With r²SCAN, we obtain for Na3NpO4 [Fmmm] a highest spin moment of any atom of 2.280 μB. With r²SCAN, we obtain for a neutral scandium-site vacancy (VSc) (next to 4 Pt and 4 Ru) in trigonal Sc₃Ru₂Pt [#164] (36-atom supercell, referenced to the pure elements) a defect formation enthalpy ΔHf of 4.58 eV. With MEAM (force field), we obtain for triclinic FeCo₄Ni₇ [#2] a polycrystalline shear modulus in the Voigt-Reuss-Hill approximation of 85.60 GPa, a Young's modulus E in the Hill approximation of 224.0 GPa, a polycrystalline Poisson's ratio ν (Hill average) of 0.308, a polycrystalline P-wave velocity of 5.942 km/s, a vt (polycrystal) of 3.127 km/s and a Debye temperature derived from elastic moduli of 466.6 K. With r²SCAN, we obtain for a neutral lead-site vacancy (VPb) (next to 3 S and 3 Se) in monoclinic ordered PbS₀.₄Se₀.₆ [#12] (30-atom supercell) an average outward movement of the atoms coordinating the defect site of 0.116 angstrom and a maximum host-atom displacement of 0.183 angstrom. With BLYP, we obtain for the (11-20) surface of hexagonal CaZnPH [#186] (7.9 Å slab) (remark: doubtful: it includes the strain energy of another functional's geometry) a surface energy γ of 0.62 J/m2. Calculations on the (100) surface of tetragonal ordered Mg₀.₂Hg₀.₈Se [#119] (8.7 Å slab) with N12-SX yield a calculated minimum direct energy gap of 1.462 eV. Calculations on monoclinic Ca₂MnBr₆ [#12] with rVV10 yield a bulk modulus B of 19 GPa. Calculations on the (010) surface of NbCoAl [Pnma] (7.7 Å film) with HSE yield a calculated band gap of 0.00 eV. Calculations on Zr2ZnN [R-3m] with PET-OMat-S (machine-learned potential) yield a bulk modulus B of 117 GPa. With r²SCAN, we obtain for Cs3MnF7 [P4/mbm] a unit-cell parameter a of 8.333 angstrom and a cell parameter along the c axis of 6.240 angstrom. Measurements on Cs3MnF7 (P4/mbm) find a = 8.369, c = 6.233 Å (diffraction). With GGA-PBEsol, we obtain for the (001) surface of orthorhombic Ag₂ClF₂ [#70] (7.1 Å slab) an electronic DOS in a window of about ±0.2 eV centered on the Fermi energy of 0.504 states/eV per atom. With MACE-MPA-0+D3(BJ) (machine-learned potential), we obtain for the neutral oxygen self-interstitial (Oᵢ) in monoclinic ordered Ge₀.₇₅Si₀.₂₅O₂ [#5] (24-atom supercell, referenced to the pure elements) a defect formation enthalpy ΔHf of 1.68 eV. With HSE12, we obtain for a neutral Nb-on-Zr antisite (next to 3 C and 3 N) in Zr4NbCN4 [R-3m] (30-atom cell) an electronic DOS in a window of about ±0.4 eV centered on the Fermi energy of 0.257 states/eV per atom. With r²SCAN, we obtain for monoclinic ordered Sr₀.₅Ca₁.₅AuP [#8] a cell volume per atom of 28.2 Å^3/atom. With HSEsol+SOC, we obtain for a (100) film of TaWMo (about 13 Å thick, with Nb for the outermost Mo) an electronic DOS in a window of about ±0.2 eV centered on the Fermi energy of 0.542 states/eV per atom. With HSE, we obtain for monoclinic K₂AuI₅ [#12] a ΔEf of -0.92 eV per atom. Calculations on the (001) surface of tetragonal Fe₄Co₃ [#139] (9.8 Å slab) with GGA-PBEsol yield an electronic DOS in a window of about ±0.2 eV centered on the Fermi energy of 1.101 states/eV per atom, an electron spin polarization in an energy window around EF of -72.58 % and a highest spin moment of any atom of 2.953 μB. Calculations on Na substituting for Mg in Mg2Si2PAs3 [C2] (1 in 8) with AM05 yield a total magnetization of the cell of 0.998 μB and a highest spin moment of any atom of 0.197 μB. With HSE, we obtain for the (101) surface of tetragonal Ba₂Sr₄Bi₃O₂ [#139] (9.9 Å slab) an electronic DOS in a window of about ±0.2 eV centered on the Fermi energy of 0.614 states/eV per atom. With r²SCAN, we obtain for the (11-20) surface of rhombohedral Fe₂Co₂Ni [#160] (7.4 Å slab) a net magnetic moment μ of 2.08 μB per atom. Calculations on Cr12Ga2Sn [I4/m] with OFR2 (remark: doubtful: it includes the strain energy of another functional's geometry) yield a ΔEf of 0.09 eV per atom. With HSEsol, we obtain for the (010) surface of orthorhombic BeCd₂SeTe₂ [#44] (4.3 Å slab) a calculated band gap of 2.41 eV. With TM, we obtain for a 2D sheet of rhombohedral CaGe₂P₂ [#166] (layer count 1) an EA of 3.90 eV. Calculations on the (110) surface of Y5Ir4In [P4/mmm] (4.7 Å film) with rev-vdW-DF2 (remark: doubtful) yield an electronic DOS in a window of about ±0.2 eV centered on the Fermi energy of 0.561 states/eV per atom. With WC, we obtain for the (100) surface of tetragonal ordered Rb₀.₅Li₀.₅Cl [#129] (11.8 Å slab) (remark: doubtful: it includes the strain energy of another functional's geometry) a surface energy γ of 0.19 J/m2. With PET-OMat-S (machine-learned potential), we obtain for substitutional antimony on the silver site (SbAg) in tetragonal Ti₂Ag [#139] (1 out of 9) an energy of substitution of -0.79 eV. With HSE12, we obtain for substitutional lutetium on the scandium site (LuSc) in tetragonal Sc₂NiAl₈ [#123] (1 out of 8) an electronic DOS in a window of about ±0.4 eV centered on the Fermi energy of 0.247 states/eV per atom. Calculations on substitutional hafnium (HfAu) in face-centered cubic Au (1 out of 27) with HSEsol yield an electronic DOS in a window of about ±0.4 eV centered on the Fermi energy of 0.290 states/eV per atom. Calculations on the (001) surface of monoclinic RuBiO₄ [#14] (11.0 Å slab) with GGA-PBEsol yield a surface energy γ of 0.64 J/m2. Calculations on the (110) surface of Ti3GeC [Cmcm] (9.1 Å film) with vdW-DF2 yield a work function of 3.91 eV. With PET-MAD-S 1.6 (machine-learned potential), we obtain for substitutional nitrogen on the carbon site (NC) in tetragonal Sc₂RuAgC [#123] (1 out of 6) an energy of substitution of -1.94 eV. With r²SCAN, we obtain for substitutional antimony on the tin site (SbSn) (9-fold site) in hexagonal LaRh₆Sn₄ [#187] (1 out of 12) a unit-cell parameter a of 7.573 angstrom, a cell parameter along the c axis of 4.085 angstrom, a doped-site bond distance d_avg, averaged over the 9 nearest neighbours of 2.633 angstrom and a ΔV_atom/V_atom of -0.031 %.